Simulation summary

crystal & symmetry & system & method & remark & result & experimental value \\
\hline
CdPSe2S & C2/m & - & rVV10 & - & lowest zone-center optical phonon frequency (negative if imaginary) 14.17 cm-1 & - \\
TiTa2WN4 & P3m1 & Sb substituting for Ta (site 2 of 2), 25% Sb & rMS-RPBEl & - & mean density of states in a window of roughly ±0.4 eV centred on E_F 0.281 states/eV per atom & - \\
Hf5Te4 & I4/m & Na substituting for Hf (12-fold site), 1 in 15 & PBEsol & - & mean density of states in a window of roughly ±0.4 eV centred on E_F 0.546 states/eV per atom & - \\
trigonal TiTa3W2N6 & P3m1, No. 156 & - & r2SCAN & - & cell length a 2.913 Å; unit-cell edge length c 17.02 Å & - \\
Ti2Ni9Zn & P4/mmm & neutral Ti-on-Zn antisite, 48-atom cell & r2SCAN & - & mean radial shift ⟨Δr⟩ of the defect's first neighbours (negative if inward) 0.005 Å; largest displacement magnitude among host-lattice atoms 0.026 Å & - \\
In5S7 & C2/m & Te substituting for S (site 3 of 4), 1 in 21 & PBEsol & - & substitutional energy 0.78 eV & - \\
rhombohedral Sc2Hf2Co3 & R-3m, No. 166 & (0001)-oriented surface, 14.0 Å thick & r2SCAN & - & mean density of states in a window of roughly ±0.2 eV centred on E_F 0.383 states/eV per atom & - \\
MgCdTe2 & Cm & - & LDA & - & electron effective mass 0.11 m₀ & - \\
Ni2AuSn4 & R-3m & (11-20) surface, 10.5 Å film & HSE06 & - & computed energy gap 0.00 eV & - \\
Cu2CdGeTe4 & I-42m & Sn substituting for Cd, 1 in 5 & r2SCAN & - & computed largest gap near E_F 0.402 eV; computed gap between the highest occupied and lowest unoccupied levels 0.402 eV & - \\
Ti2Cu3Al & Cmmm & (100) surface, 4.1 Å film & r2SCAN & doubtful: it includes the strain energy of another functional's geometry & surface energy γ 1.77 J/m2 & - \\
monoclinic Ga5AlP4As2 & Cm, No. 8 & (010)-oriented surface, 11.7 Å thick & HISS+SOC & - & E_vac − E_CBM 4.03 eV & - \\
SrMnZrN3 & - & slab model of the (110) surface, slab thickness of about 9 Å, indexed in the ordered cell, Sr atoms nearest the surface replaced with Ba & PBEsol & - & E_vac − E_CBM 2.51 eV & - \\
B2CS & I-42d & - & DD-r2SCANH & - & photon energy at which the absorption coefficient reaches 10 μm⁻¹ 5.025 eV; power reflection coefficient at 589 nm 21.24 %; refractive index at 589 nm 2.710; imaginary refractive index (589 nm) 0.000; refractive index at 193 nm 3.829; imaginary refractive index (193 nm) 0.595 & - \\
monoclinic SnSi8C & Cm, No. 8 & (010)-oriented surface, 3.7 Å thick & LDA & - & valence band maximum below the vacuum level 5.22 eV & - \\
tetragonal Li2CdSiS4 & I-4, No. 82 & (100)-oriented surface, 8.4 Å thick & HISS & - & computed lowest direct band-gap energy E_dir 4.184 eV & bulk Li2CdSiS4 (Pmn21): band gap 3.76 eV \\
monoclinic Cu7Al3 & C2/m, No. 12 & (100)-oriented surface, 19.2 Å thick & HISS & - & computed energy gap 0.00 eV & - \\
rhombohedral MgCu5 & R32, No. 155 & (10-10)-oriented surface, 5.2 Å thick & HSE06 & - & work function 3.97 eV & - \\
trigonal ordered InP0.5Sb0.5 & P3m1, No. 156 & sulfur dopant on a phosphorus site, 1/9 substitution & HSE06 & - & substitutional energy -0.02 eV & - \\
tetragonal Fe4Ir & I4/m, No. 87 & (110)-oriented surface, 4.6 Å thick & PBEsol+DMFT & - & maximum PM-phase persistent d-shell moment 2.704 μB; instantaneous d-shell moment (maximum over sites) 2.874 μB & - \\
Sr4Te3S & Pm-3m & - & PBEsol & - & volume per atom 34.0 Å³ per atom & - \\
Bi3GaO6 & P21/c & (001) surface, 8.1 Å film & PBEsol & - & surface energy γ 0.38 J/m2 & - \\
rhombohedral Y4Ag2ZnAl & R-3m, No. 166 & (10-10)-oriented surface, 7.3 Å thick & PBEsol & - & mean density of states in a window of roughly ±0.2 eV centred on E_F 1.047 states/eV per atom & - \\
orthorhombic Ba2AuCu & Pmc21, No. 26 & - & r2SCAN & - & cell length a 4.711 Å; unit cell dimension b 6.463 Å; unit-cell edge length c 8.630 Å & - \\
tetragonal SrBe2N2 & I4/mcm, No. 140 & (100)-oriented surface, 5.6 Å thick & HSE06 & - & valence band maximum below the vacuum level 4.73 eV & - \\
monoclinic YClBr2 & C2/m, No. 12 & - & HISS & - & computed energy gap 5.62 eV & - \\
cubic In2O3 & - & titanium dopant on an indium site (site 1 of 2), 1/16 substitution & PBEsol & - & substitutional energy -3.40 eV & - \\
cubic Mg2Rh6C & Fm-3m, No. 225 & phosphorus dopant on a carbon site, 1/4 substitution & r2SCAN+SOC & - & mean density of states in a window of roughly ±0.4 eV centred on E_F 0.758 states/eV per atom & - \\
hexagonal SrCuBi & P63/mmc, No. 194 & (11-20)-oriented surface, 4.6 Å thick & HSE12 & - & E_vac − E_CBM 2.61 eV & - \\
rhombohedral Sc4Rh2AuCu & R-3m, No. 166 & - & HISS & - & mean density of states in a window of roughly ±0.2 eV centred on E_F 0.405 states/eV per atom & - \\
Fr2Se & - & slab model of the (110) surface, thickness: approx. 15 Å & HSE06 & - & E_vac − E_CBM 1.60 eV & - \\
MoRu2 & P63/mmc & (0001) surface, 6.5 Å film & WC & doubtful: it includes the strain energy of another functional's geometry & surface energy γ 2.58 J/m2 & - \\